Calculated properties

| Crystal | Symmetry | System | Functional | Remark | Result | experiment |
|---|---|---|---|---|---|---|
| FeS | P4/nmm | - | DFT-LDA | - | volume 15.0 Å³ per atom | volume = 17.03 Å³/atom (298 K, diffraction) |
| HfSi₃O₈ | Fmm2 | - | MACE-MPA-0 (machine-learned potential) | - | volume 20.7 Å³ per atom | - |
| La2SSe2 | - | sheet | HSEsol | - | electron affinity 4.43 eV | - |
| cadmoselite (cadmium selenide) | - | under uniaxial strain of +3% in the [0001] direction | GGA-PBEsol | - | average strain perpendicular to the loading direction -0.923 % | - |
| CuLi₄AsF₃ | P6/mmm | under uniaxial strain of +1.5% in the [0001] direction | PET-OMat-S (machine-learned potential) | - | volume 13.3 Å³ per atom | - |
| Ge₃Si₅ | Cm | under uniaxial strain of +1% in the [100] direction | GGA-PBEsol | - | cell length a 13.05 Å; b 3.897 Å; c-axis length 6.734 Å; theoretical density 3.530 g/cm^3; nearest-neighbor distance averaged over all atoms 2.371 Å; shortest Si–neighbor distance in the first coordination shell 2.344 Å | - |
| Al₂GaInO₆ | R3 | +0.75% (0001) biaxial strain | SevenNet-0 (machine-learned potential) | - | energy difference ΔE with respect to the unstrained lattice 1.496 meV atom⁻¹; average in-plane stress (tensile positive) 3.100 GPa | - |
| vanadium dioxide | Pnma | - | GGA-PBEsol | - | largest local magnetic moment (spin contribution) 1.028 μB | - |
| sodium nitrite | Imm2 | -3.6% (100) biaxial strain | GW (G0W0@PBE) | - | calculated band gap 6.51 eV | unstrained NaNO2 (Imm2): optical gap = 3.22 eV (77 K, optical absorption onset) |
| Mo₃SSe₃Te₂ | - | two-dimensional crystal, +1% in-plane biaxial strain | revPBE | doubtful | electron affinity 3.85 eV | - |
| MoTaHfC₃ | P3̄m1 | ordering with P3̄m1 symmetry, 0% of pairs unlike | MACE-MPA-0 (machine-learned potential) | - | total energy with respect to the P3m1-ordered phase 37.50 meV atom⁻¹ | - |
| Hf3SSe5 | P3m1 | - | PBE+D3(BJ) | without LO-TO splitting | highest phonon wavenumber at q = 0 (without LO–TO splitting) 302 1/cm | - |
| LiAuCo2O4 | C2/m | - | GGA-PBEsol | - | volume 10.3 Å³ per atom | - |
| hexagonal close-packed iridium | - | at 10 GPa | GGA-PBEsol | - | calculated band gap 0.00 eV | Ir (fcc, Fm-3m) at ambient pressure: band gap = 0 eV (a metal, no gap) |
| CuPt-ordered GaAlAs2 | R3m | - | HSE06@PBE | - | calculated band gap 1.38 eV | - |
| manganite (HMnO₂) | - | +1.5% [100]/[010] shear strain | mBJ | - | largest local magnetic moment (spin contribution) 3.593 μB | - |